Simulation summary

With optB86b-vdW, we obtain for the (001) surface of rocksalt zirconium nitride in Fm-3m (20.5 Å thick) an electronic density of states near the Fermi level (within about 0.2 eV) of 0.352 states/eV per atom.
Measurements on La2O3 (P-3m1) find a formation enthalpy of -1790 kJ/mol (A-type hexagonal, 298 K). With RPBE+D3, we obtain for hexagonal lanthanum oxide in P-3m1 (remark: doubtful: it includes the strain energy of another functional's geometry) a formation enthalpy of -3.36 eV per atom.
Calculations on the (010) surface of HfTi3N4 in C2/m (6.1 Å film) with LDA yield an electronic density of states near the Fermi level (within about 0.2 eV) of 0.474 states/eV per atom.
With PBE0, we obtain for a neutral Y-on-Sc antisite (site 4 of 4) in YSc4In2N7 in Cm (28-atom cell) a theoretical width of the largest electronic gap close to E_F of 2.645 eV and a theoretical energy gap between occupied and unoccupied states of 2.645 eV.
With rev-vdW-DF2, we obtain for an ultrathin sheet of tetragonal LiSbO2 in P4mm (3-layer) a cleaving energy of 0.23 J m⁻².
With r2SCAN, we obtain for an ultrathin sheet of orthorhombic CeLaTe6 in Amm2 (1-layer-thick film) a maximum site-projected spin moment of 0.850 μB.
Calculations on zinc substituting for aluminum (Zn_Al) (next to 6 Al and 6 Ti) in r-TiAl2 (substituted fraction x = 1/16) with PBE yield a unit-cell parameter a of 3.967 Å, a c lattice constant of 24.23 Å, a mean dopant–neighbour distance over the 12 closest atoms of 2.819 Å and a relative variation of the volume per atom of -0.308 %.
With rSCAN, we obtain for nitrogen substituting for oxygen (N_O) in cubic cuprous oxide (Cu2O) in Pn-3m (substituted fraction x = 1/8) (remark: doubtful: it includes the strain energy of another functional's geometry) a ΔE_sub of 2.67 eV.
Experiment gives bulk BeO (wurtzite, P63mc) a band gap of 10.6 eV. Calculations on the (10-10) surface of wurtzite beryllium oxide (18.7 Å thick) with HSE06@PBE yield a theoretical direct gap E_g,dir of 7.423 eV.
Calculations on neutral interstitial oxygen (O_i) in rhombohedral Sc2InAlO6 in R3 (relative to the pure elements, supercell of 40 atoms) with LDA (remark: doubtful: it includes the strain energy of another functional's geometry) yield a formation energy of 1.01 eV.
Calculations on a neutral zirconium antisite on the tungsten site (Zr_W) in trigonal WZrS3Se in P3m1 (cell size N_atoms = 24) with GFN1-xTB (tight binding) (remark: doubtful: it relaxed to a cell whose proportions differ from the given one's by over 8%) yield an electronic density of states near the Fermi level (within about 0.4 eV) of 0.554 states/eV per atom.
Calculations on gallium substituting for germanium (Ga_Ge) (4-fold site) in rhombohedral Hf2PtNiGe2 in R3m (substituted fraction x = 1/8) with PBEsol yield a unit-cell parameter a of 4.196 Å, a c lattice constant of 20.77 Å, a mean dopant–neighbour distance over the 4 closest atoms of 2.587 Å and a relative variation of the volume per atom of 0.162 %.
With HSEsol, we obtain for chlorine substituting for oxygen (Cl_O) (next to 2 Zn) in orthorhombic Sn3ZnO4 in Pmm2 (substituted fraction x = 1/16) (remark: doubtful) a total spin moment per cell of 0.500 μB and a maximum site-projected spin moment of 0.015 μB.
With AM05, we obtain for phosphorus substituting for nitrogen (P_N) in rhombohedral Ti2CN in R-3m (14.3% P substitution) an electronic density of states near the Fermi level (within about 0.4 eV) of 0.317 states/eV per atom.
With PBE, we obtain for a neutral N vacancy (next to 1 Al, 1 Ga and 2 Sc) in Sc2GaAl3N6 in Cm (36-atom cell) a total spin moment per cell of 1 μB and a maximum site-projected spin moment of 0.260 μB.
Calculations on mercury substituting for thallium (Hg_Tl) in cubic BaMg2Tl in Fm-3m (substituted fraction x = 1/8) with r2SCAN yield an electronic density of states near the Fermi level (within about 0.4 eV) of 0.372 states/eV per atom.